Calculated properties

compound, symmetry, system, method, remark, result, experiment
Cl2LiN2Sc, P21/c, -, PET-MAD-S 1.6 (machine-learned potential), -, bulk modulus K 42 GPa, -
BrMn2P, R-3m, -, PBE, -, net spin moment 0.00 μB/atom, -
Cr3MnO8Zn, P63mc, -, PBE+U, -, V/N 11.2 Å3/atom, -
Na2PdC2, P-3m1, -, LDA, -, calculated density 3.456 g/cm^3; mean NN distance 1.920 Å; lattice parameter a 4.349 Å; unit-cell edge length c 5.175 Å; Na-site bond length averaged over the 12 nearest neighbours 2.981 Å, a = 4.464 Å (powder diffraction)
tetragonal silicon disulfide, I-42d, "biaxial ε_∥ = -0.8%, (001) plane", PBE, -, V/N 22.9 Å3/atom, unstrained SiS2 (I-42d): volume = 21.34 Å³/atom (diffraction)
ordered Ba0.5Ca0.5ZrO3, I-42m, -, r²SCAN, -, effective mass of electrons 0.97 m_e, -
AsCaIn, P63/mmc, -, PBEsol, -, V/N 24.7 Å3/atom, -
FeSi-type ruthenium monosilicide, P213, "biaxial ε_∥ = -2.25%, (001) plane", PBEsol, doubtful: the gap is so narrow that the bands may be crossed or inverted, theoretical band gap 0.04 eV, unstrained RuSi (P213): band gap = 0.31 eV (activated resistivity)